Calculated properties

With r2SCAN, we obtain for tetragonal RbAgCuS2 in I-4m2 a net moment of 0.00 μB/atom.
Calculations on rhombohedral CsLiCd3S4 in R3m with HSE06 yield a computed least direct gap of 2.41 eV, a density of 4.32 g/cm³ and an energy above competing phases of 39 meV/atom.
As measured, PbO2 (P42/mnm) has a density of 9.64 g/cm³ (plattnerite) and a cohesive energy of 3.3235 eV per atom (tetragonal, 0 K). Calculations on beta-lead dioxide in P42/mnm with PBE yield a density of 8.94 g/cm³, an energy above competing phases of -2 meV/atom, a cohesive energy of 3.86 eV/atom and a states at Fermi level of 0.09 per eV per atom.
With r2SCAN, we obtain for orthorhombic RbNiFeF6 in Imma a volume of 15.1 Å³/atom.
Calculations on tetragonal Li2BaSrN2 in P-4m2 with r2SCAN yield an energy of formation of -0.55 eV/atom.
Calculations on orthorhombic Ba5Al12 in Immm with r2SCAN yield a volume of 29.1 Å³/atom.
Calculations on K5BeO3I in Ima2 with r2SCAN yield a volume of 25.4 Å³/atom.
Calculations on Ag2Pt2O7 in Fd-3m with r2SCAN yield an energy of formation of -0.41 eV/atom.
Experimentally, LiBO2 (P21/c) has an optical gap of 7.56 eV (vacuum-UV transmission cutoff). With HSE06, we obtain for orthorhombic lithium metaborate in Cmc21 a computed least direct gap of 7.06 eV.
Calculations on ZnPdF4 in I41md with r2SCAN yield an energy of formation of -1.98 eV/atom.
Experiment gives V2O5 (Pmmn) a volume of 12.91 Å³/atom (diffraction). With r²SCAN+U, we obtain for cubic vanadium pentoxide in I213 a volume of 28.5 Å³/atom.
With r2SCAN, we obtain for orthorhombic VFeSb in Cmcm an energy of formation of 0.13 eV/atom.
With PBE, we obtain for monoclinic Lu2VRe2Si4 in P21/c a density of 10.35 g/cm³, an energy above competing phases of -27 meV/atom, a cohesive energy of 5.91 eV/atom and a states at Fermi level of 0.59 per eV per atom.
With r²SCAN+rVV10, we obtain for orthorhombic Li4Eu3Sb4 in Immm an energy of formation of -1.05 eV/atom.
Calculations on monoclinic Sr2CrMoO6 in C2/m with r²SCAN+U yield a density of 5.77 g/cm³.
Calculations on Cr2Be3Ga in R-3m (no spin) with r2SCAN yield a bulk modulus of 186 GPa.
With HSEsol, we obtain for trigonal CsAg3Te2 in P-3m1 a computed least direct gap of 2.82 eV and a density of 5.18 g/cm³.
Calculations on rhombohedral sodium trifluorostannate in R-3 with HSE06 yield a computed least direct gap of 5.01 eV.
Calculations on tetragonal HeCoF3 in P4/mbm with HSE06 yield a largest atomic moment of 3.17 μB, a magnetisation of 0.00 T and a lead of parallel spins over the best other order of -179 meV per magnetic atom.
With r2SCAN, we obtain for Ba3SrI4F4 in P4mm a volume of 28.8 Å³/atom.
With HSE06, we obtain for tetragonal LiScS2 in I-42d a computed least direct gap of 4.08 eV, a density of 2.10 g/cm³ and an energy above competing phases of 201 meV/atom.
With PBEsol, we obtain for tetragonal TiFeH4 in P4/mmm a density of 4.98 g/cm³ and a states at Fermi level of 0.27 per eV per atom.
Calculations on hexagonal iridium monoboride in P63/mmc (no spin) with r2SCAN yield an energy of formation of -0.11 eV/atom.
With r²SCAN+rVV10, we obtain for orthorhombic K2Ni3S4 in Fddd a density of 3.50 g/cm³, an energy above competing phases of -56 meV/atom and a cohesive energy of 4.07 eV/atom.
Calculations on hexagonal LiCrS2 in P63mc with PBE yield an energy of formation of -1.02 eV/atom.
Calculations on La2InSn2 in P4/mbm with PBE yield a net moment of 0.00 μB/atom.
Calculations on cubic HfZrFe4 in F-43m with r2SCAN yield a largest atomic moment of 2.49 μB, a magnetisation of 0.96 T, a size of the spin polarisation at Fermi level of 6 % and a lead of parallel spins over the best other order of 162 meV per magnetic atom.
With r2SCAN, we obtain for tetragonal LaAgOSe in P4/nmm an electronic permittivity by r2SCAN of 6.73.
With r²SCAN+U, we obtain for monoclinic LiCrV3O5 in P21/m an energy of formation of -2.21 eV/atom.
Calculations on tetragonal Li2USe2 in I4/mmm with PBE yield an energy of formation of -0.96 eV/atom.
Calculations on NaHF2 in Fdd2 with PBE yield a net moment of 0.00 μB/atom.
Calculations on tetragonal Rb4ZrS4 in P-421c with PBE yield a density of 2.88 g/cm³ and a cohesive energy of 3.76 eV/atom.